Simulation summary

At the DFT (r2SCAN) level, Ti2NbVN4 in Pmmm, no. 47 (under biaxial strain of -3% in the (001) plane) shows a density of states N(E) averaged over approximately EF ± 0.2 eV of 0.536 states/eV per atom, an energy difference ΔE with respect to the unstrained lattice of 33.20 meV atom⁻¹ and an average in-plane normal stress (+ tensile, − compressive) of -18.63 GPa.

According to LAK, SiSn in P63mc, no. 186 (remark: doubtful: it includes the strain energy of another functional's geometry) has an E − E(P2/c) of -399.6 meV atom⁻¹.

At the DFT-PBE level, BaSrCu2O4 in Amm2 (+0.8% uniaxial strain along [100]) shows a unit cell dimension a of 4.092 angstrom, a cell length b of 3.836 angstrom, a unit-cell parameter c of 16.42 angstrom, a theoretical density of 5.360 g/cm³, a mean nearest-neighbour (NN) spacing of 2.073 angstrom and a minimum distance from Cu to its nearest neighbors of 1.877 angstrom.

According to DFT (r2SCAN), Pt2TaSi in Pmc21, no. 26 (-0.75% strain applied along the [001] axis) has a density of states N(E) averaged over approximately EF ± 0.2 eV of 0.438 states/eV per atom.

At the PET-OMAD-S (machine-learned potential) level, LaScPb in I4/mmm, no. 139 shows a ΔHf of -0.49 eV atom⁻¹.

According to DFT-PBEsol, SnSi3O8 in P3, no. 143 (under biaxial strain of +3% in the (0001) plane) has an electron effective mass of 0.77 m₀.

At the DFT (r2SCAN) level, CsMnZn3F9 in P-6c2, no. 188 shows a largest single-site spin moment (m_max) of 4.630 μ_B.

In the lab, Pd2Si (P-62m) at ambient pressure shows a volume of 13.94 Å³/atom (diffraction). At the PET-OMat-S (machine-learned potential) level, Pd2Si in P63/mmc, no. 194 (at p = 6 GPa) shows an average volume per atom of 13.9 Å³ per atom.

According to PBE+SOC, hexagonal close-packed Al has a density of states N(E) averaged over approximately EF ± 0.2 eV of 0.408 states/eV per atom and an average Fermi velocity of 15.06 10⁵ m/s.

According to PBE+D3(BJ), In4Te2SeS in P3m1 (remark: doubtful) has a theoretical density of 5.451 g/cm³.

At the LDA (VWN) level, Ru9Pt in P-6m2, no. 187 shows a density of states N(E) averaged over approximately EF ± 0.2 eV of 0.868 states/eV per atom.

Experimentally, unstrained SiO2 (P42/mnm) has an optical gap of 8.75 eV (single crystal, 290 K, optical absorption threshold). At the DFT-PBEsol level, SiO2 in Pna21 (+2.4% uniaxial strain along [010]) shows a theoretical minimum direct band gap of 5.655 eV.

At the DFT-PBE level, tetragonal SrZrO3 in I4/mcm (-1% uniaxial strain along [110]) (remark: doubtful) shows a hole conductivity effective mass (directional harmonic mean) of 2.414 m₀.

At the LAK level, MgCrO4 in I41/amd shows an electron effective mass of 1.56 m₀.

According to DFT (LDA), TlSe-type TlInS2 in I4/mcm, no. 140 (sheared by +4.5% between the [001] and [100] axes) has an energy difference ΔE with respect to the unstrained lattice of 1.983 meV atom⁻¹ and a τ_shear of 0.588 GPa.

According to DFT-PBE, Cd2TiSiO6 in P4/mmm, no. 123 (remark: doubtful: the gap is so narrow that the bands may be inverted) has a hole conductivity effective mass (directional harmonic mean) of 1.444 m₀.

According to DFT (r2SCAN), VNbO4 in Cmmm, no. 65 (without spin polarization) (remark: doubtful: it includes the strain energy of another functional's geometry) has an energy relative to the ferromagnetically initialized configuration of 676.0 meV per V atom.

According to PET-OMAD-S (machine-learned potential), Sr3Hf2SnO9 in P-3m1, no. 164 (under biaxial strain of -0.8% in the (0001) plane) has an energy difference ΔE with respect to the unstrained lattice of 1.591 meV atom⁻¹ and an average in-plane normal stress (+ tensile, − compressive) of -2.348 GPa.

As measured, unstrained La2O3 (Ia-3) has a volume of 18.62 Å³/atom (diffraction). At the MACE-MPA-0 (machine-learned potential) level, A-La2O3 (+1% strain applied along the [11-20] axis) shows an average volume per atom of 16.5 Å³ per atom.

According to HSE06@PBE, AgTaO3 in Pm-3m, no. 221 has a theoretical minimum direct band gap of 4.152 eV.

At the EAM (force field) level, Fe3Ni2 in P4/mmm, no. 123 (under biaxial strain of -1% in the (001) plane) (remark: doubtful: it relaxed to a cell whose proportions differ from the given one's by over 8%) shows an average volume per atom of 10.5 Å³ per atom.

At the DFT (r2SCAN) level, Sr2PbNbO6 in I4/m shows an average volume per atom of 14.5 Å³ per atom.

At the DFT-PBE level, Ga3AlSb4 in P-4m2, no. 115 shows a theoretical density of 4.995 g/cm³, a mean nearest-neighbour (NN) spacing of 2.692 angstrom, a unit cell dimension a of 4.404 angstrom, a unit-cell parameter c of 12.40 angstrom and an average distance from the Sb site to its 4 nearest neighbors of 2.692 angstrom.

According to DFT-PBEsol, TiMoCoAl in Pmmm, no. 47 (remark: doubtful: it includes the strain energy of another functional's geometry) has a ΔHf of -0.26 eV atom⁻¹.

According to DFT-PBE, InGaNAs in Pm, no. 6 has a ΔHf of 0.00 eV atom⁻¹.

At the DFT-PBEsol level, Sn2CoTaO6 in Fm-3m shows a theoretical minimum direct band gap of 0.719 eV.

At the DFT-PBE level, InTaO4 in P-4m2 shows a theoretical minimum direct band gap of 3.064 eV.

At the revPBE level, a nanosheet of SnSe shows an EA of 3.29 eV.

According to GFN1-xTB (tight binding), WMoS2Se2 in P3m1, no. 156 (sheared by +1.2% between the [11-20] and [0001] axes) has an energy difference ΔE with respect to the unstrained lattice of 0.080 meV atom⁻¹ and a τ_shear of 0.119 GPa.

At the DFT-PBE level, CsCl-type TiRu shows a density of states N(E) averaged over approximately EF ± 0.2 eV of 0.262 states/eV per atom, an average Fermi velocity of 6.695 10⁵ m/s, an arithmetic mean of the Voigt and Reuss shear moduli of 110.2 GPa, a modulus of elasticity (Hill average) of 282.9 GPa, a C11 of 423.1 GPa and a C12 of 114.9 GPa.

According to DFT-PBE, SnGe2Si in Cm, no. 8 (Cm site ordering, fraction of unlike pairs = 50%) has a ΔHf of 0.08 eV atom⁻¹.

Experimentally, RuGe (B20 cubic, P213) has a band gap of 0.15 eV (ceramic, electrical resistivity). According to GW (G0W0 from PBE), RuGe in F-43m, no. 216 has a theoretical electronic band gap of 0.42 eV.